Simulation summary

| crystal | symmetry | system | functional | remark | result | expt. |
|---|---|---|---|---|---|---|
| Na2CuCl3 | P-3m1 | at 6 GPa | DFT (PBEsol) | - | volume change -11.16 % | - |
| B2NP | R3m | -2.4% biaxial strain in the (0001) plane | PET-OMAD-S (machine-learned potential) | - | cell volume per atom 8.3 A^3/atom | - |
| ordered Hg0.5Zn0.5Cl2 | - | two-dimensional structure, +0.75% uniaxial strain in its plane, at right angles to a shortest lattice vector | revPBE | - | ionization energy 7.50 eV | - |
| ScHf3Al12 | P4mm | - | DFT (PBE) | - | DOS near EF (about ±0.4 eV) 0.293 states/eV per atom | - |
| Si2C3 | I-4m2 | +2.4% uniaxial strain along [001] | r2SCAN meta-GGA | - | calculated minimum direct energy gap 2.047 eV | - |
| BaAlBO3F2 | P-62c | -0.5% biaxial strain in the (0001) plane | DFT (PBEsol) | - | cell parameter a 4.854 Å; lattice parameter c 9.376 Å; crystallographic density Dx 4.532 g/cm^3; average distance from each atom to its closest neighbor 1.731 Å; minimum first-shell coordination distance d_min of O 1.376 Å; d_max from O to its first coordination shell 1.376 Å | unstrained BaAlBO3F2 (P-62c): a = 4.888, c = 9.403 Å (single crystal, 296 K, single-crystal X-ray diffraction) |
| hexagonal CdTe | P63mc | +1% uniaxial strain along [1-100] | DFT (PBEsol) | - | calculated minimum direct energy gap 0.685 eV | CdTe (P63mc): band gap 1.47 eV (film, UV-Vis absorption) |
| PbWO4 | I41/amd | - | r2SCAN meta-GGA | - | lowest optical phonon frequency at Γ (imaginary shown as negative) 46.50 1/cm | - |
| MnFeP2Se6 | - | two-dimensional structure | DFT (PBE) | - | calculated electronic band gap 0.45 eV | - |
| CaAgCoAs2 | I-4m2 | -0.5% biaxial strain in the (001) plane | AM05 | - | calculated electronic band gap 0.00 eV | - |
| Hf2MoNbN4 | P-6m2 | - | PET-MAD-S 1.6 (machine-learned potential) | - | c44 154.6 GPa; Poisson's ratio (Hill) 0.222; polycrystalline longitudinal sound velocity 6.349 km/s; transverse wave speed cT in a polycrystalline solid 3.794 km/s; Debye temperature from elastic constants 564.9 K | - |
| Nd2Hf2O7 pyrochlore | - | - | B3LYP+D3(BJ)-ATM | - | calculated electronic band gap 5.21 eV | band gap 5.0 eV (single crystal, ultraviolet absorption) |
| ordered InP0.5As0.5 | P3m1 | P3m1 order with 33% unlike pairs | PET-MAD-S 1.6+D3(BJ) (machine-learned potential) | - | cell volume per atom 26.6 A^3/atom | - |
| kesterite-type MgCu2SnS4 | - | +0.75% uniaxial strain along [001] | DFT (PBEsol) | - | calculated minimum direct energy gap 0.340 eV | MgCu2SnS4 (I-4): band gap 1.55 eV (film, optical absorption) |
| TiMoS4 | P-6m2 | - | rSCAN | doubtful | DOS near EF (about ±0.2 eV) 0.143 states/eV per atom | - |
| Sc2GaN3 | I4/mmm | on the lattice of Sc2AlN3 | DFT (PBE) | - | c33 408.9 GPa; c44 156.7 GPa | - |